First-principles data

tetragonal La4Au2O (I4/mmm, #139) by DFT-HSE06 (remark: without LO-TO splitting) => highest-frequency Γ mode without LO–TO splitting 322 cm^-1
MgCu2HfTe4 (I-42m), -3% biaxial strain in the (001) plane, other dimensions held by DFT-r2SCAN (remark: without LO-TO splitting) => highest-frequency Γ mode without LO–TO splitting 278 cm^-1
rhombohedral KNbO3 (R3m, #160) by DFT-PBEsol (remark: without LO-TO splitting) => highest-frequency Γ mode without LO–TO splitting 568 cm^-1; vs experiment: highest zone-centre phonon 600 cm⁻¹ (A1(TO) frequency)
anti-CdCl2-type Y2C, +1.6% isotropic strain within the (0001) plane by DFT-r2SCAN (remark: without LO-TO splitting) => highest-frequency Γ mode without LO–TO splitting 382 cm^-1